DFT results

| Crystal | Space group | System | expt. | Functional | Remark | Highest-frequency Γ mode without LO–TO splitting [cm^-1] |
|---|---|---|---|---|---|---|
| MgHgZn₂Te₄ | P4̄m2 | - | - | PET-OMAD-S+D3(BJ) (machine-learned potential) | without LO-TO splitting | 295 |
| PtS | P4₂/m | - | - | PET-MAD-S 1.6 (machine-learned potential) | without LO-TO splitting | 439 |
| scheelite SrWO₄ | I4₁/a | +0.75% uniaxial strain parallel to [110] | unstrained SrWO4 (I41/a): highest zone-centre phonon = 921 cm⁻¹ (room-temperature Raman scattering) | PBEsol | without LO-TO splitting | 914 |
| Mg₄ZnS₂Te₃ | R3m | - | - | PET-MAD-S 1.6 (machine-learned potential) | without LO-TO splitting | 375 |